First-principles data

Within DFT-r2SCAN, AgCu2PSe4 [I-42m] is found to have a ΔH_f of -0.20 eV/atom.

Within DFT-PBEsol, AuAg4 [I4/mmm] is found to have an electronic density of states near the Fermi level (within about 0.2 eV) of 0.244 states/eV per atom, a Voigt–Reuss–Hill shear modulus of 34.14 GPa, a VRH Young's modulus of 94.17 GPa, an elastic stiffness coefficient c11 of 192.7 GPa, an elastic stiffness coefficient c12 of 83.15 GPa and an elastic stiffness coefficient c13 of 115.3 GPa.

VAu2 [Cmcm] (ε_biax = +1.2% in the (010) plane) was studied in DFT-PBEsol, where its cell parameter a equals 8.518 Å, its unit-cell parameter b equals 4.743 Å, its unit-cell parameter c equals 4.836 Å, its crystal density equals 15.13 g/cc, its nearest-neighbor distance averaged over all atoms equals 2.744 Å and its min. Au–1NN distance equals 2.744 Å. Experimentally, VAu2 (Cmcm) has a = 8.482, b = 4.81, c = 4.684 Å (diffraction, on the paper's own axes).

CdCu6In [P-6m2] was studied in PET-OMat-S (machine-learned potential), where its bulk elastic modulus equals 108 GPa.

Within optB88-vdW, Na2Zn2BiAs [P-4m2] is found to have a ΔH_f of -0.24 eV/atom.

A15 Cr3Pt was studied in optPBE-vdW, where its cell volume per atom equals 12.8 Å^3/atom. Experiment gives Cr3Pt (Pm-3n) a volume of 13.03 Å³/atom (diffraction).

ordered Sn1.5Si0.5Pb [P3m1] was studied in DFT-r2SCAN, where its cell volume per atom equals 34.6 Å^3/atom.

NiPtPdCu [F-43m] was studied in AM05, where its magnetization M equals 0.33 μB per atom.

TiIrCuIn [F-43m] was studied in DFT-HSE06, where its calculated bandgap energy equals 0.00 eV.

Within DFT (LDA), TaCu2 [I4/mmm] is found to have an electronic density of states near the Fermi level (within about 0.2 eV) of 0.828 states/eV per atom and an average v_F of 5.271 10⁵ m/s.

ZrAgGa [P-62m] was studied in PET-MAD-S 1.6 (machine-learned potential), where its Voigt–Reuss–Hill shear modulus equals 34.08 GPa, its VRH Young's modulus equals 93.20 GPa, its elastic stiffness coefficient c11 equals 157.9 GPa, its elastic stiffness coefficient c12 equals 86.29 GPa, its elastic stiffness coefficient c13 equals 108.7 GPa and its elastic stiffness coefficient c33 equals 131.0 GPa.

Within DFT-HSE06, tetramanganese nitride [Pm-3m] (ε_[111] = +0.8%, uniaxial) is found to have a calculated bandgap energy of 0.00 eV.

Within DFT-HSE06, β-mercury(II) sulfide is found to have a ΔH_f of -0.21 eV/atom. In the lab, HgS (F-43m) shows a formation enthalpy of -53.6 kJ/mol (metacinnabar, 298.15 K).

Within DFT-r2SCAN, InAl4NSb4 [I-4] (P = 1 GPa) is found to have a m_e* of 0.10 m_e.

TaNiGa [P-62m] (+2% equibiaxial strain in (0001), other strain components zero) was studied in TM, where its electronic density of states near the Fermi level (within about 0.2 eV) equals 0.504 states/eV per atom.

Within PET-MAD-S 1.6 (machine-learned potential), Cu2HgPbS4 [I-42m] is found to have a cell volume per atom of 22.2 Å^3/atom.

Cu4CdSn [C2/m] was studied in DFT-r2SCAN, where its calculated bandgap energy equals 0.00 eV.

Within DFT (LDA), CsCl-type lithium bromide is found to have a direction-averaged optical dielectric constant of 3.855, an orientationally averaged refractive index in the long-wavelength limit of 1.964 and an optical anisotropy Δn (n_e − n_o) of 0.000. In the lab, LiBr (Fm-3m) shows an electronic permittivity of 3.17 and a refractive index of 1.784 (at 589 nm, 298 K).

C26H10F4S4 [P21/c] (at 1.5 GPa) was studied in rev-vdW-DF2, where its m_e* equals 3.74 m_e.

Within rev-vdW-DF2, PtSCl2 [P-1] (ε_biax = -2.4% in the (100) plane) is found to have a cell volume per atom of 22.2 Å^3/atom.

NiMoF6 [R-3] (ε_[0001] = -1.2%, uniaxial) was studied in GW (G₀W₀@r²SCAN), where its calculated direct gap E_g,dir equals 2.741 eV.

Li8TeSe3O16 [P2] was studied in DFT (LDA), where its cell volume per atom equals 9.7 Å^3/atom.

ScCu2GeP [I4mm] was studied in PET-OMat-S (machine-learned potential), where its ΔH_f equals -0.45 eV/atom.

Be8Ta3Ti [Fmmm] was studied in DFT-r2SCAN, where its electronic density of states near the Fermi level (within about 0.4 eV) equals 0.343 states/eV per atom, its Voigt–Reuss–Hill shear modulus equals 148.3 GPa, its VRH Young's modulus equals 342.5 GPa, its Poisson's ratio (Voigt–Reuss–Hill average) equals 0.155, its polycrystalline longitudinal sound velocity equals 6.710 km/s and its isotropic aggregate V_S equals 4.287 km/s.

Within N12, Hg3SnSe3Te [Amm2] is found to have a cell volume per atom of 25.2 Å^3/atom.

Within DFT-HSE06, Lu2Cu2SrPbS6 [Amm2] (-1.5% uniaxial strain along [100]) is found to have a cell volume per atom of 21.0 Å^3/atom.

Mn5Os [Amm2] was studied in DFT-r2SCAN, where its calculated bandgap energy equals 0.00 eV.

Within rVV10, C16H11IO [P1] is found to have a ΔH_f of -0.12 eV/atom.

Ag6AlSn3 [Cm] was studied in DFT-r2SCAN, where its calculated bandgap energy equals 0.00 eV.

Within DFT (LDA), C14H4S12 [P-1] (ε_biax = -3% in the (001) plane) (remark: doubtful) is found to have a hole eff. mass (directional harmonic avg.) of 1.408 m_e.

Within DFT-PBEsol, BAl6P2As5 [Imm2] (+0.5% biaxial strain in the (001) plane) is found to have a m_e* of 0.34 m_e.

Within PBEsol+DMFT, VGaO3 [P6_3/mmc] is found to have a highest long-lived on-site d-electron moment in the paramagnetic (PM) phase of 1.965 μ_B and a largest instantaneous d-shell moment m_inst of 2.140 μ_B.